Computed values

r²SCAN run on CuAl3O5 in P21/c finished: E_f = -2.82 eV/atom
r2SCAN+U run on Mn2Zr3O8 in P4332 finished: E_f = -3.20 eV/atom
r2SCAN+rVV10 run on MgSn3As2Br2 in R3m finished: E_f = -0.51 eV/atom
r2SCAN+rVV10 run on NiMo3Te4 in P-1 finished: E_f = -0.23 eV/atom
r²SCAN run on MnCo2Sn3 in Cmmm finished: E_f = -0.01 eV/atom
r2SCAN+rVV10 run on GaP3N6 in P6/mmm finished: E_f = -0.29 eV/atom
r²SCAN run on La2MoO5 in P4/m finished: E_f = -3.19 eV/atom
r2SCAN+U run on NiCoIr2O6 in I41/amd finished: E_f = -0.95 eV/atom
r²SCAN run on Fe3Pd in Fm-3m finished: E_f = 0.01 eV/atom
r²SCAN run on Mn3AlAs3 in C2221 finished: E_f = -0.46 eV/atom
r²SCAN run on β-tellurium trioxide finished: E_f = -0.93 eV/atom [experiment: formation enthalpy -0.911 eV/atom]
r²SCAN run on Sc2SnO5 in P-1, no spin finished: E_f = -3.06 eV/atom
r2SCAN+rVV10 run on Ag4ZnS3 in P21 finished: E_f = -0.28 eV/atom
r²SCAN run on MoMnCo2B2 in P21/m finished: E_f = -0.31 eV/atom
r²SCAN run on YSi2N3 in P6322 finished: E_f = -1.35 eV/atom
r²SCAN run on LaCd2 in P6/mmm finished: E_f = -0.42 eV/atom
r²SCAN run on MgW2MoN6 in P63/mmc finished: E_f = -0.66 eV/atom
r²SCAN run on CrAlSi2 in Cmcm finished: E_f = -0.04 eV/atom
r²SCAN run on Mn3AlB in Pm-3m finished: E_f = -0.17 eV/atom
r2SCAN+U run on Ru2VO6 in Pc finished: E_f = -1.68 eV/atom
r2SCAN+rVV10 run on AgAsSe3 in Pc, no spin finished: E_f = -0.02 eV/atom
r2SCAN+rVV10 run on TaCO4 in P1 finished: E_f = -2.26 eV/atom
r2SCAN+rVV10 run on wurtzite indium antimonide finished: E_f = -0.19 eV/atom [experiment: InSb (F-43m): formation enthalpy -31 kJ/mol (298 K, thermochemical tables)]
r²SCAN run on Ca2Fe3IrGe4 in P1 finished: E_f = -0.41 eV/atom